First-principles data

| Crystal | Space group | System | Method | Remark | Result | expt. |
|---|---|---|---|---|---|---|
| tetragonal YScAs2O8 | I-4m2 | neutral As vacancy (V(As)) (site 2 of 2), 36-atom cell | hybrid DFT (HSE06) | - | calculated widest DOS gap near the Fermi level E_F 2.233 eV; calculated energy of the lowest unoccupied state relative to the highest occupied state 0.813 eV; net μ_spin per cell 1 Bohr magnetons; largest local spin magnetic moment μ_spin 0.274 Bohr magnetons | - |
| orthorhombic LuAlO3 | Imma | Cd dopant on an Al site (Cd(Al)), 1 in 8 | hybrid DFT (HSE06) | - | calculated widest DOS gap near the Fermi level E_F 4.832 eV; calculated energy of the lowest unoccupied state relative to the highest occupied state 0.675 eV; net μ_spin per cell 1 Bohr magnetons; largest local spin magnetic moment μ_spin 0.167 Bohr magnetons | - |
| orthorhombic SrAl2Te4 | Cccm | - | DFT-PBEsol | - | calculated widest DOS gap near the Fermi level E_F 1.408 eV; calculated energy of the lowest unoccupied state relative to the highest occupied state 1.408 eV | - |
| orthorhombic SrZrO3 | Pnma | - | r2SCAN+D3(BJ)-ATM | - | calculated widest DOS gap near the Fermi level E_F 4.309 eV; calculated energy of the lowest unoccupied state relative to the highest occupied state 4.309 eV | - |
| monoclinic Ca3Sb2S4Te2 | C2/m | neutral Te-on-Ca antisite defect (Te(Ca)) (site 2 of 2), 33-atom cell | HSE06+D3(BJ) | - | calculated widest DOS gap near the Fermi level E_F 1.348 eV; calculated energy of the lowest unoccupied state relative to the highest occupied state 1.348 eV | - |
| monoclinic ZrS3 | P2_1/m | - | HSE06+D3(BJ) | - | calculated widest DOS gap near the Fermi level E_F 1.992 eV; calculated energy of the lowest unoccupied state relative to the highest occupied state 1.992 eV | optical gap = 2.0 eV (rounded literature value) |
| monoclinic BeP2 | C2/c | - | r2SCAN+rVV10 | - | calculated widest DOS gap near the Fermi level E_F 1.043 eV; calculated energy of the lowest unoccupied state relative to the highest occupied state 1.043 eV | - |
| HgZn7S8 | P3m1 | neutral Hg-on-Zn antisite (site 4 of 7), 48-atom cell | hybrid DFT (HSE06) | - | calculated widest DOS gap near the Fermi level E_F 2.058 eV; calculated energy of the lowest unoccupied state relative to the highest occupied state 2.058 eV | - |
| tetragonal AuGaSe2 | P4_2/m | P dopant on a Se site (P(Se)), 1 in 16 | HISS | - | calculated widest DOS gap near the Fermi level E_F 2.072 eV; calculated energy of the lowest unoccupied state relative to the highest occupied state 2.072 eV; net μ_spin per cell 1 Bohr magnetons; largest local spin magnetic moment μ_spin 0.411 Bohr magnetons | - |
| CoCl3 | - | neutral Cl vacancy in a sheet, 32-atom cell | hybrid DFT (HSE06) | doubtful | calculated widest DOS gap near the Fermi level E_F 0.923 eV | - |
| In2GaBP4 | Pm | As substituting for P (site 4 of 4), 1 in 16 | AM05 | - | calculated widest DOS gap near the Fermi level E_F 0.314 eV; calculated energy of the lowest unoccupied state relative to the highest occupied state 0.314 eV | - |
| monoclinic ScAlNb2O8 | Cm | Se dopant on an O site (Se(O)) (site 5 of 8), 1 in 32 | hybrid DFT (HSE06) | - | calculated widest DOS gap near the Fermi level E_F 2.738 eV; calculated energy of the lowest unoccupied state relative to the highest occupied state 2.738 eV | - |
| monoclinic HfTi2O6 | Cm | neutral O interstitial (O(i)), 36-atom cell | DD-RSH-CAM | - | calculated widest DOS gap near the Fermi level E_F 5.051 eV; calculated energy of the lowest unoccupied state relative to the highest occupied state 5.051 eV | - |
| rhombohedral Ga3Al5P2As6 | R3m | - | hybrid DFT (HSE06) | - | calculated widest DOS gap near the Fermi level E_F 1.801 eV; calculated energy of the lowest unoccupied state relative to the highest occupied state 1.801 eV | - |
| vacancy-ordered double perovskite K2TiCl6 | Fm-3m | - | HSE12s | - | calculated widest DOS gap near the Fermi level E_F 3.624 eV; calculated energy of the lowest unoccupied state relative to the highest occupied state 3.624 eV | - |
| B20 RuGe | P213 | Ag substituting for Ru, 1 in 16 | hybrid DFT (HSE06) | - | calculated widest DOS gap near the Fermi level E_F 0.298 eV; calculated energy of the lowest unoccupied state relative to the highest occupied state 0.000 eV | undoped RuGe (B20 cubic, P213): band gap = 0.15 eV (ceramic, electrical resistivity) |